Simulation summary

r2SCAN-L run on PtPd₂Se₆ (platinum palladium selenide) [C2/m] (remark: doubtful: it includes the strain energy of another functional's geometry) finished: E_form = -0.3 eV per atom
DFT-LDA run on W2ZrS5Te [P3m1] finished: volume per atom = 19 Å^3/atom
DFT-LDA run on ordered KBr₀.₅I₀.₅ [P4/mmm] finished: B0 = 18 GPa
TM run on wolframite-type MgWO₄ [P2/c], uniaxial strain ∥ [010]: -1% finished: E_strain = 0.664 meV atom⁻¹, uniaxial stress (tension positive) = -1.728 GPa
DFT-LDA run on Cr-Ru-Ga compound CrRuGa [P3m1] (remark: doubtful) finished: density of states N(E) averaged over approximately EF ± 0.2 eV = 1.008 states/eV per atom, spin polarization P close to the Fermi level = -49.87 %, maximum site-projected spin moment = 2.201 Bohr magnetons
r2SCAN meta-GGA run on rutile VO₂ finished: volume per atom = 10 Å^3/atom; vs measured: volume = 9.77 Å³/atom (diffraction)
HSE06 hybrid DFT run on Na2IrBr6 [Fm-3m] (remark: doubtful: it includes the strain energy of another functional's geometry) finished: E_form = -0.9 eV per atom
HSE06 hybrid DFT run on tetragonal Lu₂Ge₂O₇ finished: calculated Eg = 5.7 eV
DFT (PBEsol) run on CsErTe₂ (cesium erbium telluride) [R3̄m] finished: magnetic moment = 0.7 Bohr magnetons per atom
r2SCAN+SOC run on Pd7Pb [Fm-3m], at 8 GPa finished: density of states N(E) averaged over approximately EF ± 0.2 eV = 1.079 states/eV per atom
HSE06 hybrid DFT run on ZnHgV₂O₇ (zinc mercury vanadium oxide) [C2], C2-type order, 100% pairs of dissimilar atoms finished: median energy of optical excitations = 7.260 eV
r2SCAN meta-GGA run on Y4SnTe4 [C2/m] finished: lattice parameter along the a axis = 14.63 angstrom, b-axis length = 4.380 angstrom, lattice parameter c = 10.76 angstrom, density ρ = 5.477 g/cm3, average nearest-neighbor distance = 3.081 angstrom, ∠(a, c) of the conventional cell = 120.1 degrees
HSE06 hybrid DFT run on Sc₅GaN₆ (scandium gallium nitride) [C2/m], biaxial ε∥ = +2%, (001) plane finished: calculated Eg = 1.4 eV
r2SCAN meta-GGA run on Zr-Mn-Ga compound ZrMn₂Ga₃ [P4/mmm] finished: density of states N(E) averaged over approximately EF ± 0.4 eV = 0.408 states/eV per atom, maximum site-projected spin moment = 2.970 Bohr magnetons
vdW-DF-cx run on SnPtS₃Se [Pm] finished: conduction-band effective mass = 0.51 m₀
AM05 run on ZnTe (zinc telluride) [P6₄22], biaxial ε∥ = -3%, (101̄0) plane finished: hole conductivity effective mass (directional harmonic mean) = 0.088 m₀, E_strain = 15.25 meV atom⁻¹, average in-plane normal stress (+ tensile, − compressive) = -3.335 GPa; vs measured: unstrained ZnTe (zinc blende, F-43m): hole mass = 0.6 m_e (single value)
r2SCAN+D3(BJ) run on GeSiC [Ima2], at 4.5 gigapascals finished: density of states N(E) averaged over approximately EF ± 0.2 eV = 0.350 states/eV per atom
HSE06+D3 run on C7H3F2N [P21/m], at 1.5 GPa finished: calculated lowest direct bandgap = 4.402 eV, hole conductivity effective mass (directional harmonic mean) = 2.599 m₀
r2SCAN meta-GGA run on Nb-Pt-Co compound NbPt₂Co [P4/mmm] finished: elastic Debye temperature θD = 394.8 K
r2SCAN meta-GGA run on Sr₂CaB₆O₁₂ [R3̄], lattice fixed to that of Ba₂CaB₆O₁₂ finished: threshold energy for strong absorption (10 per micrometer) = 7.336 eV, reflectance at 589 nm = 5.933 %, real refractive index (589 nm) = 1.644, absorption index k at 589 nm = 0.000, real refractive index (193 nm) = 1.930, absorption index k at 193 nm = 0.044
HSE06 hybrid DFT run on YPt₃Ge (yttrium platinum germanide) [P4mm] finished: elastic stiffness constant C33 = 209.8 GPa, elastic stiffness constant C44 = 38.83 GPa, polycrystalline Poisson's ratio ν (Hill average) = 0.318, vL (polycrystal) = 3.960 km/s, shear sound speed (polycrystalline) = 2.044 km/s, elastic Debye temperature θD = 257.4 K
HSE06 hybrid DFT run on Hf₂AuAs₄ (hafnium gold arsenide) [P4̄m2] finished: density of states N(E) averaged over approximately EF ± 0.2 eV = 0.145 states/eV per atom
DFT (PBEsol) run on VCoGe (vanadium cobalt germanide) [P4̄3m] finished: calculated Eg = 0.0 eV
DFT (PBEsol) run on MgGaB₄ (magnesium gallium boride) [P6/mmm] finished: E_form = 0.1 eV per atom
RPA@PBEsol run on Mn-Co-Sn compound MnCo₂Sn [Fm3̄m] (remark: doubtful: it includes the strain energy of another functional's geometry) finished: E_form = -0.2 eV per atom; vs measured: formation enthalpy = -62.41 kJ/mol, or -0.1617 eV/atom (powder, 298 K, high-temperature direct synthesis calorimetry)
PET-OMat-S (machine-learned potential) run on CaAlSbS [R3m] finished: lowest Γ-point phonon frequency excluding acoustic modes (imaginary reported as negative) = 59.20 cm^-1
HSE06 hybrid DFT run on AgGaSe₂O₈ [C2/m], under uniaxial strain of +3.6% in the [001] direction, other dimensions fixed finished: average nearest-neighbor distance = 1.720 angstrom, shortest Ga–neighbor distance in the first coordination shell = 1.925 angstrom, distance from gallium to the furthest atom in its first coordination sphere = 2.007 angstrom
DFT (PBEsol) run on Li-Ag-In compound Li₂AgIn [F4̄3m] finished: B0 = 51 GPa
MS0 run on Mg-Rh-Pt compound Mg₆Rh₂Pt [P3̄m1] finished: volume per atom = 17 Å^3/atom
DFT (PBEsol) run on PdNi₅Te₆Se₂ [R3m], at 0.5 gigapascals finished: calculated Eg = 0.0 eV
PBEsol+SOC run on Mn-Cu-Zn compound MnCuZn₆ [P4/mmm], (001) in-plane biaxial strain of +3%, no out-of-plane cell relaxation finished: magnetic moment = 0.4 Bohr magnetons per atom
rev-vdW-DF2 run on BSe [R3̄m], at 2 gigapascals finished: hole conductivity effective mass (directional harmonic mean) = 0.479 m₀